Calculated properties

Crystal; Symmetry; System; Functional; Volume [Å³/atom]; measured
Sc3AlN4; I4/mmm; +1% biaxial strain in the (001) plane; GGA-PBEsol; 10.7; -
Hf5Pd4V; #65; -; r²SCAN; 18.4; -
CuGaGe; #216; -; OFR2; 16.0; -
Mn3ZnC; Pm-3m; -1.2% biaxial strain in the (110) plane; HSE; 13.2; -
rock-salt CTi; -; -; PET-MAD-S 1.6 (machine-learned potential); 10.3; volume 10.13 Å³/atom (diffraction)
CuMg5Y; #123; -; r²SCAN; 22.9; -
AuGaMgY; #216; -; WC; 19.9; -
Al3Au2CuHfTi2; #38; -; SevenNet-0 (machine-learned potential); 16.7; -
CaGaNSi; #129; -; TPSS; 17.0; -
C4HfNbV2; #25; -; GGA-PBEsol; 10.2; -
At4La2Se3TeY2; #8; -; PET-MAD-S 1.6+D3(BJ) (machine-learned potential); 37.4; -
GeO4Zr; #65; +3% isotropic strain within the (001) plane; GAM; 12.1; unstrained GeO4Zr (I41/a): volume 10.41 Å³/atom (diffraction)
Ir2Si; P-62m; -; HSE; 13.7; -
AuKTe2; #127; -; DFT-LDA; 30.2; -
CdFCl; R-3m; -; rVV10; 19.3; -
CdP3SbSi2Zn; #1; at p = 8 GPa; GGA-PBEsol; 19.9; -
MgSb4Si2Zn; #82; -; GGA-PBEsol; 28.5; -
MgPb2SnTe4; #160; -1% isotropic strain within the (11-20) plane; r²SCAN; 31.8; -
RbCs2P; Fm-3m; -; DFT-LDA; 35.0; -
AlNbTiW; #139; -; rMS-RPBEl; 16.5; -
BeHg3Se2Te2; #25; -; r²SCAN; 28.9; -
AlCuMg2Se4; #121; -3% isotropic strain within the (100) plane; HSE; 23.6; -
4H-SZn; -; -; optPBE-vdW; 20.4; volume 19.81 Å³/atom (4-layer polytype, diffraction)
Cl6NaRbTe; #149; under uniaxial strain of -2.4% in the [1-100] direction; r²SCAN; 33.4; -
GeO5Sr3; #215; at p = 10 GPa; GGA-PBEsol; 15.0; -
Y2RhAuAl4; Amm2; -; MS0; 19.1; -
SbTe2Y3; #164; -; DFT-LDA; 27.6; -
GaBP2; P3m1; -3% biaxial strain in the (0001) plane; revTPSS; 14.9; -
Ba3OSn; #74; -; MACE-MPA-0 (machine-learned potential); 33.2; Ba3OSn (Pm-3m): volume 32.34 Å³/atom (diffraction)
ordered In0.5Al0.5S; #2; -; r²SCAN; 24.8; -
AlN4Sc2Y; #166; at p = 6 GPa; GGA-PBEsol; 10.9; -
BHf2; #166; -; vdW-DF3-opt2; 16.0; -